Computed values

Calculations on Bi1 Br1 Ca2 in R3̄m, #166 with HSE06 yield a volume of 33 Å³ per atom.
With LDA, we obtain for S7 Sc4 Sn1 in P3̄m1, #164 a volume of 20 Å³ per atom.
Calculations on Cd2 Sn1 Te4 Tl2 in C2/m, #12 with r2SCAN yield a volume of 34 Å³ per atom.
With MACE-MPA-0 (machine-learned potential), we obtain for antimony(III) phosphate (SbPO₄) in Cmcm, #63 a volume of 15 Å³ per atom.
With MACE-MPA-0 (machine-learned potential), we obtain for FeCu2Ga4 in I4/mmm (-2% biaxial strain in the (100) plane) a volume of 14 Å³ per atom.
With PET-OMat-S (machine-learned potential), we obtain for Ba1 Cu3 O4 in Cmmm, #65 (+2% biaxial strain in the (010) plane) a volume of 16 Å³ per atom. In the lab, unstrained Ba1 Cu3 O4 (Cmmm) shows a volume of 14.80 Å³/atom (diffraction).
With PBEsol, we obtain for Ir2 La2 Ni1 in Immm, #71 a volume of 20 Å³ per atom.
With PBEsol, we obtain for Mg3ZnO4 in Cmmm a volume of 9 Å³ per atom.
Calculations on As1 Bi1 O6 Sr1 in P312, #149 (+2.4% biaxial strain in the (0001) plane) with HSE06 yield a volume of 15 Å³ per atom.
Calculations on Au1 Ba2 Si1 in R3m, #160 with r2SCAN+SOC yield a volume of 39 Å³ per atom.
With r2SCAN, we obtain for Ni4 W1 in I4/m, #87 (+2.4% uniaxial strain along [110]) a volume of 11 Å³ per atom. As measured, unstrained Ni4 W1 (I4/m) has a volume of 11.67 Å³/atom (diffraction).
With LDA, we obtain for CaIrO3-type magnesium metasilicate a volume of 8 Å³ per atom. When MgSiO3 (Pbca) is measured, the volume is 10.43 Å³/atom (diffraction).
With r2SCAN, we obtain for zinc-blende indium(III) phosphide in F4̄3m, #216 a volume of 26 Å³ per atom. As measured, it has a volume of 25.03 Å³/atom (diffraction).
Calculations on Al1 Ga1 In3 P5 in Cm, #8 (at 4 GPa) with GFN1-xTB (tight binding) yield a volume of 23 Å³ per atom.
With Stillinger-Weber (force field), we obtain for Cd1 S3 Te2 Zn4 in R3m, #160 (at 4 GPa) a volume of 23 Å³ per atom.
With PBEsol, we obtain for Ga1 Ti3 Zn2 in P4/mmm, #123 a volume of 15 Å³ per atom.
Calculations on Cd4 Co1 in I4/m, #87 (+2.25% biaxial strain in the (001) plane) with HSEsol yield a volume of 18 Å³ per atom.
Calculations on Bi1 S4 Sb3 Te2 in Cm, #8 with PET-OMAD-S+D3(BJ) (machine-learned potential) yield a volume of 25 Å³ per atom.
With HSE06+D3(BJ), we obtain for Ga1 Ge1 Sb1 Se1 in P3m1, #156 a volume of 26 Å³ per atom.
With PET-OMAD-S (machine-learned potential), we obtain for LiSbS in C2/m (at 3 GPa) a volume of 20 Å³ per atom.
With HSE06, we obtain for HgTlAs3O6 in R3 a volume of 20 Å³ per atom.
Calculations on Hg2 Pb1 Te4 Zn1 in Pmm2, #25 with r2SCAN yield a volume of 36 Å³ per atom.
Calculations on sodium biselenate (NaHSeO₄) in I4̄, #82 with r2SCAN yield a volume of 12 Å³ per atom. Experiment gives NaHSeO4 (P21/c) a volume of 13.01 Å³/atom (diffraction).
With PBEsol, we obtain for Al1 Cu1 Ti2 in P4/mmm, #123 a volume of 15 Å³ per atom.